nickel orthotellurate [R3]
functional: DFT-PBE
a: 5.143 angstrom
lattice constant c: 13.96 angstrom
density: 6.228 g/cm³
average distance from each atom to its closest neighbor: 2.009 angstrom
observed: a = 5.106, c = 13.762 Å (295 K, X-ray powder diffraction)

4H-silicon carbide, at 2.5 gigapascals
functional: GFN1-xTB (tight binding)
min. optical phonon freq. at Γ (imag. as negative): 168.6 1/cm

ZnCdSe2 [P3m1]
functional: DFT-PBEsol
remark: without LO-TO splitting
ω_max(Γ): 210 1/cm

NaLiClBr [R3m], (0001) in-plane biaxial strain of +3%, no out-of-plane cell relaxation
functional: DFT-r2SCAN
mean clamped-ion dielectric constant: 2.675

Mo4Ta2NbHf [P4/mmm]
functional: DFT-PBEsol
remark: without LO-TO splitting
ω_max(Γ): 240 1/cm

AlIn2Sb3 [I-4m2]
functional: PBE+D3(BJ)
formation energy per atom: -0.05 eV per atom

Ge3SiO8 [C2], (001) biaxial strain, ε = +2%
functional: DFT-r2SCAN
mean atomic volume: 15.0 A^3/atom

ZnMgCl4 [C2/m], (100) biaxial strain, ε = -0.8%
functional: MACE-MPA-0+D3(BJ) (machine-learned potential)
E(ε) − E(0): 0.861 meV/atom
average in-plane stress (tensile positive): -0.802 GPa

TaAlK4Cl12 [R-3m]
functional: DFT-PBEsol
remark: doubtful
electron band mass: 1.58 m_e

yttrium oxide [Pccn]
functional: SevenNet-l3i5 (machine-learned potential)
formation energy per atom: -3.38 eV per atom
observed: Y2O3 (C): formation enthalpy -1905.3 kJ/mol (298 K)

Ge3N4 [P31c], +2% biaxial strain in the (10-10) plane, other dimensions held
functional: DFT-PBEsol
E(ε) − E(0): 12.46 meV/atom
average in-plane stress (tensile positive): 7.723 GPa

AlPAs2 [P-3m1], on the lattice of AlBAs2
functional: DFT-PBEsol
density of states within about 0.2 eV of the Fermi energy: 0.396 states/eV per atom

Ge2SSe, two-dimensional structure, both in-plane lattice constants changed by +2%
functional: DFT-PBEsol
average distance from each atom to its closest neighbor: 2.437 angstrom
z_max − z_min of the atomic positions: 2.476 angstrom
distance from germanium to the closest atom in its first coordination shell: 2.366 angstrom
distance from germanium to the furthest atom in its first coordination sphere: 2.655 angstrom

MnCrY2O6 [P-6m2]
functional: MACE-MPA-0 (machine-learned potential)
second-order elastic constant C44: 82.06 GPa

Co2Ba4P3Cl3 [C2/m]
functional: DFT-PBEsol
formation energy per atom: -1.15 eV per atom

Al4P3As [Cm]
functional: DFT-PBE
remark: doubtful
electron band mass: 0.33 m_e

SnRb2GeI6 [P4/mmm]
functional: DFT-PBEsol
a: 6.003 angstrom
lattice constant c: 11.97 angstrom
density: 4.325 g/cm³
average distance from each atom to its closest neighbor: 3.191 angstrom

MnCoNi2 [C2/m]
functional: DFT (LDA)
net spin moment: 0.18 μB/atom

InGaS2 [Pmn21]
functional: PET-MAD-S 1.6 (machine-learned potential)
remark: doubtful: it relaxed to a cell whose proportions differ from the given one's by over 8%
formation energy per atom: -0.70 eV per atom

SnHf2O6 [P-3m1]
functional: HSE06@PBE
calculated band gap Eg: 4.11 eV

InAgCa2O4 [P4/mmm]
functional: DFT-PBE
remark: without LO-TO splitting
ω_max(Γ): 783 1/cm

Ni5Sc [P6/mmm]
functional: RPBE
density of states within about 0.2 eV of the Fermi energy: 0.969 states/eV per atom
near-EF spin polarization: -40.06 %
largest single-site spin moment (m_max): 0.413 μB

Zr2SrPbO6 [Cmmm]
functional: DFT-PBEsol
B0: 159 GPa

Mo2CoS4 [C2/m], -0.75% biaxial strain in the (010) plane
functional: DFT-PBE
density of states within about 0.2 eV of the Fermi energy: 0.531 states/eV per atom
E(ε) − E(0): 1.559 meV/atom
average in-plane stress (tensile positive): -1.880 GPa